Computed values

| Formula | Symmetry | Method | Remark | Volume [Å³/atom] | experimental value |
|---|---|---|---|---|---|
| Al3ScO6 | R3, #146 | DFT (PBEsol) | - | 9.2 | - |
| FeNi | C2/m, #12 | MACE-MPA-0 (machine-learned potential) | - | 11.5 | FeNi (P4/mmm): volume = 11.49 Å³/atom (diffraction) |
| W4Se7S | R3m, #160 | PET-OMAD-S+D3(BJ) (machine-learned potential) | - | 18.5 | - |
| Ge | P43212, #96 | DFT (PBEsol) | - | 20.4 | volume = 20.45 Å³/atom (diffraction) |
| Ag2K4AsP | Amm2, #38 | DFT (PBE) | - | 30.0 | - |
| InAl3P2As2 | Pm, #6 | DFT (PBE) | - | 23.5 | - |
| luzonite-type Ga3InAs4 | - | vdW-DF-C09 | - | 24.6 | - |
| face-centered cubic Zn | - | DFT (PBE) | - | 15.3 | Zn (P63/mmc): volume = 15.21 Å³/atom (diffraction) |
| TlMo3Se3 | P63/m, #176 | MACE-MPA-0 (machine-learned potential) | - | 24.1 | - |
| Ta2O5 | Cmmm, #65 | DFT (PBEsol) | - | 13.6 | Ta2O5 (Pmmm): volume = 12.73 Å³/atom (diffraction) |
| B3P2As | I-4m2, #119 | GFN1-xTB (tight binding) | - | 12.3 | - |
| MgCaGe4O10 | P1, #1 | rigid-ion Morse (force field) | - | 11.3 | - |
| AlN | F-43m, #216 | PET-MAD-S 1.6 (machine-learned potential) | - | 10.4 | AlN (P63mc): volume = 10.43 Å³/atom (diffraction) |
| Cd4Zn4Se3Te5 | Pm | DFT (PBEsol) | - | 28.7 | - |
| HfTiZr2O8 | P-1 | SevenNet-0 (machine-learned potential) | - | 12.5 | - |
| Sr2PdO3 | Immm | DFT (PBE) | - | 15.5 | volume = 15.10 Å³/atom (diffraction) |
| AlMn2Ta | Fm-3m, #225 | SevenNet-l3i5 (machine-learned potential) | - | 13.4 | - |
| ZnMgO2 | P4/mmm, #123 | CHGNet 0.3.0 (machine-learned potential) | - | 9.9 | - |
| ZnCd3S4 | Cm, #8 | Stillinger-Weber (force field) | - | 23.5 | - |
| Zn2SeTe | P-4m2 | DFT (PBEsol) | - | 25.1 | - |
| AlGaP2 | P3m1, #156 | PET-OMat-S (machine-learned potential) | - | 20.9 | - |
| B2 OsTi | Pm-3m, #221 | PET-OMAD-S (machine-learned potential) | - | 14.3 | volume = 14.61 Å³/atom (diffraction) |
| In2Al2Sb3N | Cmm2, #35 | DFT (PBEsol) | - | 25.9 | - |
| Al3Mg | P63/mmc, #194 | DFT-LDA | - | 17.1 | - |
| Ga3AlPb2O8 | P1, #1 | DFT-LDA | - | 14.3 | - |
| beta-Ge3N4 | - | PET-OMat-S+D3(BJ) (machine-learned potential) | - | 12.5 | - |
| ZnCuAgPt | Pmm2, #25 | DFT (PBEsol) | - | 14.2 | - |
| NiPtFe2 | Pmmm, #47 | EAM (force field) | - | 11.8 | - |
| Sn4ZrHfS8Se4 | Cm, #8 | r²SCAN+D3(BJ) | - | 23.8 | - |
| Ge2Sn4S3Se3 | P2/m, #10 | DFT (PBEsol) | - | 23.3 | - |
| Cd6Mg2Se4Te3S | Cm, #8 | MACE-MPA-0+D3(BJ) (machine-learned potential) | - | 30.1 | - |
| K | Fm-3m | DFT (PBE) | doubtful | 73.8 | K (Im-3m): volume = 71.77 Å³/atom (66 K, diffraction) |